{"compound": "monoclinic C₇H₉N", "space_group": "C2/c, No. 15", "method": "PBEsol+D3(BJ)", "calculated VBM–CBM gap [eV]": 3.46}
{"compound": "hexagonal B6 Lu2 Mg1", "space_group": "P6/mmm, No. 191", "system": "33% unlike-species pairs, P6/mmm ordering", "method": "HSE06 hybrid DFT", "calculated VBM–CBM gap [eV]": 0.00}
{"compound": "tetragonal Cu1 La1 Se1", "space_group": "P4/nmm, No. 129", "system": "constrained to the LaAuSe lattice", "method": "HSE06 hybrid DFT", "N(E) within ~0.2 eV of EF [states/eV per atom]": 0.113}
{"compound": "Hf3In5", "space_group": "Pmmm", "method": "SevenNet-l3i5 (machine-learned potential)", "bulk modulus B [GPa]": 87}
{"compound": "monoclinic Co2 Ni3 Pt4", "space_group": "C2/m, No. 12", "method": "EAM (force field)", "bulk modulus B [GPa]": 200}
{"compound": "triclinic C₂₄H₁₂B₂N₄S₄", "space_group": "P1̄, No. 2", "method": "DFT-LDA", "volume [Å³/atom]": 11.2, "measured": "volume 12.53 Å³/atom (173 K, diffraction)"}
{"compound": "rhombohedral B4 C1 Cl6 O1", "space_group": "R3m, No. 160", "method": "HSE06+D3", "calculated VBM–CBM gap [eV]": 5.41}
{"compound": "tetragonal Co1 Fe14 Ni1", "space_group": "I4/mmm, No. 139", "system": "(001) plane strained biaxially by -1%", "method": "DFT (PBEsol)", "volume [Å³/atom]": 10.9}